Crystal  Symmetry  Case  Functional  Remark  Result  experiment
Si5GeN8  Pm  uniaxially strained by +2.4% along [010], zero transverse strain  PET-MAD-S 1.6 (machine-learned potential)  -  E_strained − E_unstrained 9.111 meV atom⁻¹; stress along the uniaxial loading direction (positive for tension) 11.30 GPa  -
wurtzite SiGe  P63mc  -  Tersoff (force field)  without LO-TO splitting  top zone-centre optical mode 447 cm^-1  Si0.5Ge0.5 (diamond-type random alloy, Fd-3m): highest zone-centre phonon 490 cm⁻¹ (film, 300 K, Raman scattering)